DFT results

Formula	Symmetry	Case	lab value	Functional	Remark	Theoretical VBM–CBM gap [eV]
Pt₂Cu₃Ag	No. 156	-	-	sX-LDA	-	0.0
In₂AgCuSe₂Te₂	No. 1	+1.5% [010]/[100] shear strain	-	HSE06	-	0.9
InAlSe2	I4/mcm	-	-	SCAN+rVV10	-	0.0
ZnSr₂O₃	No. 71	-	-	HSE06	-	3.8
marcasite iron disulfide	No. 58	(001) plane strained biaxially by +1.5%	-	WC	-	0.8
TaHfSi	No. 69	-	-	HSE06	-	0.0
MoZr₂HfN₄	No. 156	-	-	rev-vdW-DF2	-	0.0
Ba2SnMnO6	Fm-3m	-	-	HISS	not the ground state	2.1
TiW3	Immm	-	-	WC	-	0.0
CuNa₄CsO₂Se	No. 123	-	-	HSE06	-	2.2
Al₂Ni₄ZrY	No. 187	keeping the ScZrNi₄Al₂ lattice	-	SG4	-	0.0
TiRh3	Pm-3m	-1.5% uniaxial strain along [001]	unstrained TiRh3 (Pm-3m): band gap 0 eV (a metal, no gap)	HSE06	-	0.0
ordered W₀.₅Mo₀.₅Al	No. 6	keeping the WMoNi₂ lattice	-	HSEsol	-	0.0
GaNaRb₂I₄	No. 10	-	-	HSE06	-	3.8
Au₄Mo	No. 166	-	-	AM05	-	0.0
KAg2SbCl6	R-3	-	-	r²SCAN0	-	5.1
CsLiSe	P4/nmm	-	-	rSCAN	-	2.8
BiAlCdTe	No. 160	-	-	HSE06	-	0.5
Mo4CoP	I422	on the lattice of Ta4CoP	-	HSE06	-	0.0
bcc tungsten	-	ε_[111] = +1%, uniaxial	unstrained W (Im-3m): band gap 0 eV (a metal, no gap)	r²SCAN	-	0.0
chalcopyrite CuBS₂	-	ε_[001] = +1.5%, uniaxial	CuBS2 (I-42d): optical gap 3.61 eV (at an unstated temperature, by diffuse reflectance, on a powder)	HSE06	-	2.9
HgCd₂S₃	No. 186	-	-	r²SCAN+D4	-	0.9
BiMgRbBr₆	No. 149	-	-	HLE17	-	4.0
Rb₃SeO₄F	No. 215	-	-	MS2	-	4.7